Simulation summary

Calculations on hexagonal MoN (molybdenum mononitride) [P6$_3$/mmc] ((10$\bar{1}$0) plane strained biaxially by +1.6%, remaining dimensions unchanged) with DFT (r2SCAN) yield an electronic density of states near the Fermi level (within about 0.2 eV) of 0.387 states/eV per atom.
With DFT-PBEsol, we obtain for hexagonal CrSi$_2$ (chromium disilicide) [P6$_4$22] ((0001) plane strained biaxially by -2.25%, remaining dimensions unchanged) (remark: without LO-TO splitting) a highest Γ-point phonon frequency of 512 cm⁻¹. In the lab, CrSi2 (P6222) shows a highest zone-centre phonon of 456 cm⁻¹ (the highest Raman-active mode, at 295 K, by Raman spectroscopy, on a single crystal).
With SevenNet-0 (machine-learned potential), we obtain for anatase HfO2 [I41/amd] (remark: without LO-TO splitting) a highest Γ-point phonon frequency of 604 cm⁻¹. In experiments on HfO2 (monoclinic, P21/c), the highest zone-centre phonon is 774 cm⁻¹ (highest Raman-active mode, Raman spectroscopy).
With DFT (LDA), we obtain for cubic PtPdSi [F$\bar{4}$3m] a volume of 14.8 Å³/atom.
With DFT-PBEsol, we obtain for hexagonal Co$_3$CuIn$_2$ [P$\bar{6}$m2] (under an applied pressure of 12 GPa) an electronic density of states near the Fermi level (within about 0.2 eV) of 1.429 states/eV per atom, a spin polarization ratio near the Fermi energy of -69.86 % and a maximum local spin moment of 1.177 Bohr magnetons.
With PBE+D3(BJ), we obtain for trigonal ordered W$_{0.5}$Mo$_{0.5}$S$_{0.75}$Se$_{1.25}$ [P3m1] a calculated minimum direct band gap of 1.234 eV.
With DFT-PBE, we obtain for TiMoN [R3m] a bulk elastic modulus of 226 GPa.
With vdW-DF-cx, we obtain for trigonal HfWSe$_2$Te$_2$ [P3m1] (remark: doubtful: it includes the strain energy of another functional's geometry) a ΔE$_f$ of -0.51 eV/atom.
Calculations on orthorhombic GeZr$_2$O$_6$ [C222] with rigid-ion Morse (force field) yield a softest optical mode frequency at q = 0 (negative if unstable) of 21.01 cm⁻¹.
With GFN1-xTB (tight binding), we obtain for In2Al3P3As2 [R3m] (+0.8% biaxial strain in the (0001) plane) an E$_{strained}$ − E$_{unstrained}$ of 1.084 meV atom⁻¹ and an average in-plane normal stress (+ tensile, − compressive) of 0.965 GPa.
With DFT (LDA), we obtain for orthorhombic BaSrZrPbO$_6$ [Pmmm] a ΔE$_f$ of -2.85 eV/atom.
Calculations on orthorhombic CsScSeTe [Fmmm] with PET-OMAD-S (machine-learned potential) yield a ΔE$_f$ of -1.29 eV/atom.
Calculations on tetragonal ordered Ba$_{0.5}$Ca$_{0.5}$ZrO$_3$ [P4/mmm] with DFT-PBE yield a density ρ of 5.200 g cm⁻³, a ⟨d$_{NN}$⟩ of 2.244 Å, a lattice parameter along the a axis of 4.176 Å, a length of lattice vector c of 8.348 Å and an average Ca-site bond length (12 nearest neighbors) of 2.910 Å.
With DFT-PBE, we obtain for beta-divanadium hydride [C2/m] an electronic density of states near the Fermi level (within about 0.2 eV) of 0.739 states/eV per atom and a mean Fermi speed of 3.346 10⁵ m/s.
Calculations on tetragonal BaLaCo$_2$O$_6$ [P4/mmm] ((001) plane strained biaxially by +2%, remaining dimensions unchanged) with DFT-PBEsol yield an electronic density of states near the Fermi level (within about 0.2 eV) of 0.797 states/eV per atom, a spin polarization ratio near the Fermi energy of -75.21 % and an average in-plane normal stress (+ tensile, − compressive) of 7.103 GPa.
With HSE06@PBE, we obtain for trigonal ordered CdS$_{0.5}$Se$_{0.5}$ [P3m1] (+1.5% uniaxial deformation along [0001]) a calculated band gap E$_g$ of 1.41 eV.
Calculations on monoclinic WSb$_2$ [C2/m] with DFT (r2SCAN) yield an average W-site bond length (9 nearest neighbors) of 2.885 Å.
Calculations on GdYSi4 [I-4m2] with WC yield a magnetic moment of 1.13 μB per atom.
Calculations on trigonal ordered MgS$_{0.25}$Se$_{0.5}$Te$_{0.25}$ [P3m1] with HSE03 yield a calculated band gap E$_g$ of 2.33 eV.
Calculations on CoFe [Pm-3m] (+3% uniaxial strain along [111]) with rSCAN yield an electronic density of states near the Fermi level (within about 0.2 eV) of 0.267 states/eV per atom, a spin polarization ratio near the Fermi energy of -0.03 % and a maximum local spin moment of 3.178 Bohr magnetons. Experiment gives unstrained CoFe (CuZn type, Pm-3m) an ordered moment of 3 μB (for Fe, ordered state).
With vdW-DF2, we obtain for orthorhombic Sr$_2$Hf$_2$SiCl$_5$ [Immm] a volume of 27.1 Å³/atom.
Calculations on cubic Sr$_3$PCl$_3$ [Pm$\bar{3}$m] with DFT (r2SCAN) yield an electron effective mass of 0.43 m₀.
With WC, we obtain for tetragonal CuMnSb [I$\bar{4}$m2] a calculated band gap E$_g$ of 0.00 eV. When CuMnSb (F-43m) is measured, the band gap is 0 eV (a metal, no gap).
With MACE-MPA-0 (machine-learned potential), we obtain for cubic strontium fluoride [Fm$\bar{3}$m] (-0.8% (110) biaxial strain) a volume of 16.8 Å³/atom. Experimentally, unstrained SrF2 (Fm-3m) has a volume of 16.26 Å³/atom (diffraction).
Calculations on Ta2WMoP4 [P3m1] with DFT (r2SCAN) yield a calculated band gap E$_g$ of 0.00 eV.
Calculations on monoclinic ordered PdNiSi$_{0.5}$Ge$_{1.5}$ [Pm] (+2% (001) biaxial strain) with DFT-PBEsol yield a lattice parameter along the a axis of 5.586 Å, a unit cell dimension b of 3.527 Å, a length of lattice vector c of 5.846 Å, a density ρ of 8.307 g cm⁻³, a ⟨d$_{NN}$⟩ of 2.383 Å and a d$_{min}$(Pd–first shell) of 2.382 Å.
Calculations on hexagonal MnTe (manganese telluride) [P6$_3$/mmc] ([0001]–[1$\bar{1}$00] shear strain: +2.25%) with DFT-PBEsol yield a magnetic moment of 0.00 μB per atom.
With DFT-PBEsol, we obtain for tetragonal Fe$_2$CoPd [P4/mmm] a volume of 12.2 Å³/atom.
Calculations on rhombohedral Cu$_3$VSeS$_3$ [R3m] (+1.5% (0001) biaxial strain) with DFT-PBEsol yield an E$_{strained}$ − E$_{unstrained}$ of 1.789 meV atom⁻¹ and an average in-plane normal stress (+ tensile, − compressive) of 1.108 GPa.
Calculations on orthorhombic TiF$_2$Cl$_2$ [Cmmm] with DFT (r2SCAN) (remark: doubtful) yield an electron effective mass of 1.49 m₀.
With DFT-PBE, we obtain for a two-dimensional crystal of ordered Hf$_{0.5}$Zr$_{0.5}$Se$_2$ a softest optical mode frequency at q = 0 (negative if unstable) of 57.00 cm⁻¹.
Calculations on tetragonal K$_2$NiO$_2$ [I4/mmm] ((001) plane strained biaxially by -3%, remaining dimensions unchanged) with PBE+U yield a magnetic moment of 0.40 μB per atom.